Calculated properties

With PBEsol, we obtain for orthorhombic W₆Ag (Fmmm) a lattice parameter a of 3.155 Å, a length of lattice vector b of 4.436 Å, a lattice parameter c of 31.71 Å, a volumetric mass density of 18.12 g cm⁻³, a mean NN distance of 2.713 Å and a minimum distance from Ag to its nearest neighbors of 2.722 Å.
With r2SCAN, we obtain for B3 magnesium oxide a Poisson's ratio ν_H in the Hill approximation of 0.341, a longitudinal sound speed in the polycrystalline material of 8.227 km/s, a transverse acoustic velocity v_T in polycrystalline form of 4.046 km/s and a Θ_D (elastic) of 593.8 K. In the lab, MgO (Fm-3m) shows a longitudinal speed of sound of 9.32 km/s (293 K), a transverse speed of sound of 5.963 km/s (polycrystal, 308 K, ultrasonic interferometry) and a Debye temperature of 936 K (298 K, from elastic constants). In the lab, MgO (cubic, Fm-3m) shows a Poisson's ratio of 0.18.
With revPBE, we obtain for half-Heusler ScNiSb a hole conductivity effective mass (directional harmonic mean) of 0.356 m₀.
Calculations on monoclinic NbWGeSi₃ (Cm) (at 8 GPa) with PBEsol yield a mean atomic volume of 14 Å^3/atom.
With PBE, we obtain for Ti2Ni2GeSi3 (Pm) (+3% biaxial strain in the (001) plane) a lattice parameter a of 6.088 Å, a length of lattice vector b of 2.992 Å, a lattice parameter c of 6.404 Å, a volumetric mass density of 5.268 g cm⁻³, a mean NN distance of 2.440 Å and a minimum distance from Ti to its nearest neighbors of 2.594 Å.
With LDA, we obtain for cubic potassium hexafluorosilicate (Fm3̄m) ((111) biaxial strain, ε = +0.5%) a lattice parameter a of 7.801 Å, a volumetric mass density of 3.082 g cm⁻³, a mean NN distance of 1.933 Å, a minimum distance from K to its nearest neighbors of 2.762 Å, a maximum distance from K to its first-shell neighbors of 2.778 Å and an out-of-plane strain normal to (111) of -0.434 %. Experiment gives unstrained K2SiF6 (J1_1 (K2PtCl6 type), Fm-3m) a = 8.19 Å (diffraction). Experiment gives unstrained K2SiF6 (cubic, Fm-3m) a density of 2.665 g/cm³ (290 K).
With PBEsol, we obtain for rock-salt AgCl (Fm-3m) (+1.6% biaxial strain in the (111) plane) an effective mass of electrons of 0.26 m₀. Measurements on unstrained AgCl (Fm-3m) find an electron mass of 0.302 m_e.
Calculations on tetragonal CeBiSe₂Cl₂ (P4mm) with TPSS yield a calculated E_gap of 0.0 eV.
With PBE, we obtain for a two-dimensional structure of molybdenum diselenide an average in-plane Young's modulus of the sheet of 103.7 N/m.
With revPBE, we obtain for cubic SrLaZnTaO₆ (F4̄3m) a calculated minimum direct band gap of 2.872 eV.
Calculations on tetragonal RbScFeN₂ (P4̄m2) with r2SCAN (remark: not the ground state) yield a magnetic moment per atom of 0.8 Bohr magnetons per atom.
With rev-vdW-DF2, we obtain for orthorhombic lead bromide (Pnma) (under uniaxial strain of -2% in the [100] direction) a maximum distance from Pb to its first-shell neighbors of 3.059 Å and an average transverse strain of 0.422 %.